Computed values

formula & space group & case & functional & remark & result & observed \\
\hline
WSSe & - & arsenic-for-sulfur substitution in a sheet, site fraction 1/12 & DFT-PBE & - & a-axis length 3.264 angstrom; z_max − z_min of the atomic positions 3.474 angstrom; avg. dopant–NN distance (3 neighbors) 2.575 angstrom; relative variation of the area per atom 0.689 % & - \\
CaPd2As2 & I4/mmm & (100) surface, 8.6 Å film & r²SCAN+rVV10 & doubtful: it includes the strain energy of another functional's geometry & surface energy 1.07 J m-2 & - \\
Hg-1223 (HgBa2Ca2Cu3O8) & - & neutral calcium vacancy defect, 32-atom supercell, referenced to the pure elements & MACE-MPA-0 (machine-learned potential) & - & E_form 7.06 eV & - \\
Hf5Al2C3 & R-3m & neutral C vacancy (site 2 of 2), 30-atom cell, from the pure elements & PET-OMAD-S (machine-learned potential) & - & E_form 3.06 eV & - \\
Os2Ru2GeSn3 & P1, No. 1 & - & DFT-PBEsol & - & formation energy referenced to the R3 phases of Ru4GeSn3 and Os4GeSn3 -7.516 meV atom⁻¹ & - \\
In5AlAs6 & P3m1, No. 156 & neutral arsenic vacancy defect (site 3 of 6), periodic cell with 36 atoms & DFT (LDA) & doubtful & total magnetization of the cell 0.211 μB; largest on-site spin moment 0.011 μB & - \\
Al5Ga3N8 & Cm, No. 8 & - & PBE+D3(BJ) & doubtful: it includes the strain energy of another functional's geometry & enthalpy of formation -1.27 eV/atom & - \\
SiC & C2/m & neutral Si vacancy (4-fold site), 48-atom cell & GFN1-xTB (tight binding) & - & computed widest gap in the density of states around EF 0.393 eV; computed E_gap (HOMO-LUMO) 0.106 eV & undoped SiC (4H polytype, P63mc): band gap = 3.26 eV \\
hcp technetium & - & - & DFT-PBE & - & D(E) averaged from about 0.2 eV below to about 0.2 eV above EF 1.013 states/eV per atom & - \\
Ca3In2As4 & Pnnm, No. 58 & neutral arsenic vacancy defect (7-fold site), periodic cell with 36 atoms & optB88-vdW & doubtful & total magnetization of the cell 0.323 μB; largest on-site spin moment 0.062 μB & - \\
Fe4Co6MnNi5 & Fmmm, No. 69 & - & DFT-PBE & - & magnetic moment 1.63 μB/atom & - \\
MgY & P-6m2, No. 187 & - & DFT-r2SCAN & - & a-axis length 3.466 angstrom; lattice parameter c 16.54 angstrom & - \\